| Crystal | Space group | Case | Functional | Remark | Result | experiment |
|---|---|---|---|---|---|---|
| alpha-ditantalum carbide | - | - | r²SCAN | - | lattice constant a 3.110 Å; lattice constant c 4.943 Å | a = 3.104, c = 4.941 Å (Mo2C type, pseudohexagonal) |
| AlTi2C MAX phase | #194 | - | r²SCAN | - | lattice constant a 3.055 Å; lattice constant c 13.71 Å | a = 3.06, c = 13.62 Å (H phase, Cr2AlC type) |
| MnS | I-4m2 | Cr substituting for Mn, 1 in 16 | r²SCAN | - | lattice constant a 3.929 Å; lattice constant c 5.498 Å; mean distance from the doped site to its 4 nearest neighbours 2.385 Å; change in volume per atom -0.344 % | - |
| galena (lead monosulfide) | #225 | Mg on the Pb site (Mg_Pb), doped with 6.25% magnesium | HSE | - | lattice constant a 5.930 Å; mean distance from the doped site to its 6 nearest neighbours 2.769 Å; change in volume per atom -1.941 % | - |
| Si7C | #8 | - | r²SCAN | - | lattice constant a 13.64 Å; lattice constant b 3.630 Å; lattice constant c 12.61 Å | - |
| Cd2Zn3S2Se3 | Imm2 | In substituting for Zn (next to 2 S and 2 Se), 1 in 9 | r²SCAN | - | lattice constant a 4.108 Å; lattice constant b 4.071 Å; lattice constant c 29.09 Å; mean distance from the doped site to its 4 nearest neighbours 2.688 Å; change in volume per atom 2.863 % | - |
| In6AlSb7 | Cm | - | r²SCAN | - | lattice constant a 7.960 Å; lattice constant b 4.596 Å; lattice constant c 26.41 Å | - |
| Al5In2As7 | #8 | - | r²SCAN | - | lattice constant a 13.58 Å; lattice constant b 4.096 Å; lattice constant c 12.29 Å | - |
| In3Cu8Ag | #8 | - | r²SCAN | - | lattice constant a 8.553 Å; lattice constant b 4.938 Å; lattice constant c 8.658 Å | - |
| Pd8Cu | I4/mmm | - | r²SCAN | - | lattice constant a 8.232 Å; lattice constant c 3.873 Å; density 11.58 g/cm³; mean distance to the nearest neighbour 2.702 Å; shortest distance between two atoms 2.686 Å | - |
| In7GaTe4Se4 | Pm | S substituting for Se (site 2 of 4), 25% S | r²SCAN+D3(BJ) | - | lattice constant a 7.141 Å; lattice constant b 4.121 Å; lattice constant c 17.26 Å; mean distance from the doped site to its 3 nearest neighbours 2.524 Å; change in volume per atom -1.244 % | - |
| CoMnO4 | #74 | - | r²SCAN | - | lattice constant a 5.575 Å; lattice constant b 5.715 Å; lattice constant c 7.871 Å | - |
| ZrHf3S3Se5 | #1 | Cl on the Se site (Cl_Se) (site 1 of 5), 1-in-10 replacement | rev-vdW-DF2 | - | lattice constant a 3.681 Å; lattice constant b 6.371 Å; lattice constant c 12.66 Å; mean distance from the doped site to its 3 nearest neighbours 2.663 Å; change in volume per atom -0.995 % | - |
| Ga2HgS2Se2 | #5 | - | r²SCAN | - | lattice constant a 7.962 Å; lattice constant b 10.53 Å; lattice constant c 5.654 Å; β of the conventional cell 133.7 ° | - |
| Cr2Se2ClI | #25 | - | r²SCAN+rVV10 | - | lattice constant a 3.648 Å; lattice constant b 5.019 Å; lattice constant c 7.974 Å | - |
| Al7NiRu6 | #148 | Sn on the Al site (Sn_Al) (next to 2 Ni and 6 Ru), 1-in-14 replacement | r²SCAN | - | lattice constant a 11.19 Å; lattice constant c 5.153 Å; mean distance from the doped site to its 8 nearest neighbours 2.613 Å; change in volume per atom 1.841 % | - |
| SrB2S4 | #10 | Se on the S site (Se_S) (site 1 of 2), 1-in-16 replacement | HSE | - | lattice constant a 5.206 Å; lattice constant b 10.30 Å; lattice constant c 10.35 Å; mean distance from the doped site to its 2 nearest neighbours 2.069 Å; change in volume per atom 1.055 % | - |
| CoSmSi3 | #42 | - | GGA-PBEsol | - | lattice constant a 5.710 Å; lattice constant b 5.719 Å; lattice constant c 9.537 Å | - |
| AlInCl6 | - | sheet | HSE | - | lattice constant a 6.268 Å; height between the outermost atoms 2.741 Å | - |
| Mn2MgCl6 | #12 | - | r²SCAN+rVV10 | not the ground state | lattice constant a 15.71 Å; lattice constant b 3.653 Å; lattice constant c 7.197 Å | - |
| LaPo | Fm-3m | - | r²SCAN | - | lattice constant a 6.647 Å | - |
| ε-SnAg3 | - | - | r²SCAN | doubtful: the k-mesh, or the interpolation on it, may be too coarse | lattice constant a 4.813 Å; lattice constant b 6.020 Å; lattice constant c 5.202 Å | a = 4.78, b = 5.968, c = 5.184 Å (diffraction, on the paper's own axes) |
| Cd2ZnTe3 | Pm | As substituting for Te (site 5 of 6), 1 in 12 | r²SCAN | - | lattice constant a 7.814 Å; lattice constant b 4.458 Å; lattice constant c 11.09 Å; mean distance from the doped site to its 4 nearest neighbours 2.522 Å; change in volume per atom -2.194 % | - |
| Au3FrSe2 | #164 | I on the Se site (I_Se), 1-in-12 replacement | r²SCAN | - | lattice constant a 6.505 Å; mean distance from the doped site to its 3 nearest neighbours 3.124 Å; change in volume per atom 2.291 % | - |
| In2Rh3Ti | #123 | - | r²SCAN | - | lattice constant a 3.096 Å; lattice constant c 10.03 Å | - |
| CdZnTe2 | #156 | In on the Cd site (In_Cd) (site 2 of 3), doped with 16.7% indium | r²SCAN | - | lattice constant a 4.453 Å; lattice constant c 22.55 Å; mean distance from the doped site to its 4 nearest neighbours 2.983 Å; change in volume per atom 1.323 % | - |
| Pt3Y2MgGe4 | #115 | - | r²SCAN | - | lattice constant a 4.110 Å; lattice constant c 11.06 Å | - |
| Mo3TaCN3 | #156 | - | r²SCAN | - | lattice constant a 2.883 Å; lattice constant c 11.48 Å | - |
| Y5Si3 | #193 | Zr on the Y site (Zr_Y) (8-fold site), 1-in-20 replacement | r²SCAN | - | lattice constant a 8.431 Å; lattice constant c 6.350 Å; mean distance from the doped site to its 8 nearest neighbours 3.000 Å; change in volume per atom -1.346 % | - |
| Zr6CI12 | #148 | - | r²SCAN | - | lattice constant a 14.82 Å; lattice constant c 10.33 Å | a = 14.508, c = 10.007 Å (hexagonal axes) |
| FeHf4 | - | (100) film, roughly 12 angstroms thick | GGA-PBEsol | - | lattice constant a 3.196 Å; lattice constant b 7.672 Å; mean distance to the nearest neighbour 2.633 Å; height between the outermost atoms 10.44 Å | - |
| Y2Al3Si2 | C2/m | Hf substituting for Y, 1 in 8 | r²SCAN | - | lattice constant a 10.07 Å; lattice constant b 4.012 Å; lattice constant c 6.577 Å; mean distance from the doped site to its 11 nearest neighbours 2.983 Å; change in volume per atom -2.023 % | - |